Within PET-OMAD-S (machine-learned potential), KBaSeI in P4/mmm is found to have a frequency of the lowest Γ-point optical mode (negative values denote imaginary frequencies) of 29.77 1/cm, an average κL at 300 K of 2.189 W/m·K, a 300 K lattice thermal conductivity (LTC) transverse to the c axis of 2.525 W/m·K, a lattice thermal conductivity in the c direction at 300 K of 1.519 W/m·K and a directionally averaged lattice thermal conductivity at 300 K without isotope scattering of 2.194 W/m·K.
Cd5HgTe6 in P31m was studied in optB86b-vdW (remark: doubtful: it includes the strain energy of another functional's geometry), where its CdTe–HgTe mixing energy (P63mc endmembers as reference) equals 2.113 meV/atom.
CuF6Ti in Fm-3m was studied in LDA, where its net magnetic moment μ equals 0.1 μ_B/atom.
Within optB86b-vdW, infinite-layer CaCuO2 (-1.6% isotropic strain within the (110) plane) is found to have a mean density of states in a window of roughly ±0.2 eV centred on EF of 0.179 states/eV per atom, a ⟨vF⟩ of 6.599 10⁵ m/s, an elastic strain energy of 5.493 meV/atom and an average in-plane stress (σxx + σyy)/2 (tensile > 0) of -4.576 GPa.
Experiment gives unstrained AlAs (F-43m) a volume of 22.67 Å³/atom (diffraction). AlAs (-0.5% isotropic strain within the (111) plane) was studied in r²SCAN, where its atomic volume equals 23 Å^3/atom.
Within SCAN, 4H-Ge in P63/mmc (+3.6% biaxial strain in the (11-20) plane) is found to have an elastic strain energy of 28.04 meV/atom and an average in-plane stress (σxx + σyy)/2 (tensile > 0) of 5.291 GPa.
Pt3Si3Ti2Zr in P3m1 ((0001) plane strained biaxially by +2%, remaining dimensions unchanged) was studied in PBEsol (remark: without LO-TO splitting), where its ω_max(Γ) equals 320 1/cm.
HfAuCoZn in F-43m was studied in PBEsol (remark: not the ground state), where its net magnetic moment μ equals 0.2 μ_B/atom.